Calculated properties

CdPbSe2 (P4mm), at 2 GPa by r²SCAN+rVV10 => volume per atom 26.0 Å^3/atom
Nb3ZrO8 (Cmmm) by GGA-PBEsol => volume per atom 10.3 Å^3/atom
Mg4GeSiO8 (P3m1), +1.6% uniaxial strain along [0001] by r²SCAN => volume per atom 10.7 Å^3/atom
ordered Si0.5Sn0.5 (I-4m2), at 4 GPa by LDA => volume per atom 20.0 Å^3/atom
KSrCO3F (P-6m2) by GGA-PBE => volume per atom 16.6 Å^3/atom; vs measured: volume = 16.07 Å³/atom (293 K, diffraction)
Zn3TlPAs2 (P-6m2), -1% (0001) biaxial strain by GGA-PBEsol => volume per atom 20.8 Å^3/atom
Pb2TiHfO6 (P4/mmm) by r²SCAN => volume per atom 13.1 Å^3/atom
PtS2 (platinum disulfide) (Pnnm) by MACE-MPA-0 (machine-learned potential) (remark: doubtful: it relaxed to a cell whose proportions differ from the given one's by over 8%) => volume per atom 18.3 Å^3/atom; vs measured: PtS2 (P-3m1): volume = 18.26 Å³/atom (diffraction)
HfGeO4 (hafnium germanate) (I41md) by SevenNet-l3i5 (machine-learned potential) => volume per atom 11.3 Å^3/atom; vs measured: HfGeO4 (I41/a): volume = 10.34 Å³/atom (diffraction)
SnGeSiN4 (Pm) by PET-OMAD-S+D3(BJ) (machine-learned potential) => volume per atom 12.4 Å^3/atom
SnO2 (tin dioxide) (I-42d) by GGA-PBE => volume per atom 21.5 Å^3/atom; vs measured: SnO2 (P42/mnm): volume = 11.97 Å³/atom (diffraction)
ordered Ta0.25Nb0.75N (P-6m2), -0.75% uniaxial deformation along [0001] by PET-OMAD-S (machine-learned potential) => volume per atom 10.6 Å^3/atom